- half-Heusler MnPdSb in F-43m: r2SCAN+rVV10 maximum atomic magnetic moment μ_max 4.16 μB, saturation magnetisation μ_0M_s 0.83 T, magnitude of the spin polarisation P at the Fermi energy 38 %, energy by which FM order is favored over the best competing order 115 meV per magnetic atom; vs measured: ordered moment 3.95 μB (for Mn, XMCD sum rules), net moment 1.32 μB/atom
- SnMgSrF₆ in Pmn2₁: r2SCAN+rVV10 theoretical density 4.30 g/cm3, signed distance to the hull of all other phases (positive above) 23 meV atom⁻¹, cohesive energy per atom 4.91 eV/atom
- Pb₃In₃Y₂ in Pmmm: r2SCAN formation energy from the elements -0.4 eV/atom
- Mn₄BaO₈ in I4/m: r2SCAN maximum atomic magnetic moment μ_max 2.93 μB, saturation magnetisation μ_0M_s 0.00 T, magnitude of the spin polarisation P at the Fermi energy 0.0 %, energy by which FM order is favored over the best competing order -6 meV per magnetic atom
- PtTl₂S₂ in Pbam: r2SCAN+rVV10 elastic shear modulus 10.9 GPa, elastic modulus 30.4 GPa
- Pd₃Ca₂NaAs₃ in P-6m2: r2SCAN formation energy from the elements -0.8 eV/atom
- Pd3Pb2Te2 in Pmmn: PBE mean atomic volume 25 Å^3/atom; vs measured: volume 23.04 Å³/atom (diffraction)
- VFeKO₄ in Cc: r2SCAN+U formation energy from the elements -2.2 eV/atom
- KSbSeS in Cc: r2SCAN+rVV10 formation energy from the elements -0.8 eV/atom
- Ag2BaSnS4 in I222: r2SCAN+rVV10 elastic shear modulus 18 GPa, elastic modulus 46 GPa
- Sc₂Mg₃Si₃O₁₂ in I-42d: r2SCAN mean atomic volume 11 Å^3/atom
- Fe₃SbAs₂O₁₂ in P2/c: a test of r2SCAN+U's magnetic order (no splitting calculated) average altermagnetic splitting ⟨ΔE⟩ from HSE06 0.000 eV
- Li2PdSn in F-43m: r2SCAN formation energy from the elements -0.6 eV/atom
- PtNpB₂ in R-3m: PBE net magnetic moment μ 0.9 Bohr magnetons per atom
- MoKF₄ in P2₁: r2SCAN theoretical density 3.70 g/cm3, signed distance to the hull of all other phases (positive above) 49 meV atom⁻¹, cohesive energy per atom 4.43 eV/atom
- tetragonal Fe2B in I4/mcm: r2SCAN maximum atomic magnetic moment μ_max 2.45 μB, saturation magnetisation μ_0M_s 1.97 T, magnitude of the spin polarisation P at the Fermi energy 58 %, energy by which FM order is favored over the best competing order 164.5 meV per magnetic atom; vs measured: ordered moment 1.9 μB (tetragonal CuAl2-type, for Fe), saturation magnetisation 1.596 T (tetragonal, 293 K)
- Al₄NiCa in Cmcm: r2SCAN elastic shear modulus 59 GPa, elastic modulus 143 GPa
- AlGaLi₂Te₄ in I-4: r2SCAN mean atomic volume 30 Å^3/atom
- FeNiSi in P63/mmc: r2SCAN formation energy from the elements -0.3 eV/atom
- Pt₂RbTe₃ in R-3m: r2SCAN+rVV10 theoretical bandgap 0.7 eV
- In₂Te₃ in Imm2: r2SCAN+rVV10 theoretical bandgap 0.6 eV; vs measured: In2Te3 (α, F-43m): band gap 1.12 eV (thermal gap, Hall effect)
- CaMnO3 in Pm-3m: r2SCAN+rVV10 theoretical density 4.64 g/cm3, signed distance to the hull of all other phases (positive above) 48 meV atom⁻¹, cohesive energy per atom 5.49 eV/atom
- Mn₂GeO₆ in P4₂/mnm: r2SCAN theoretical density 5.56 g/cm3, signed distance to the hull of all other phases (positive above) 6 meV atom⁻¹, cohesive energy per atom 4.98 eV/atom
- Ni₂LaB₃ in C2/m: PBE formation energy from the elements -0.4 eV/atom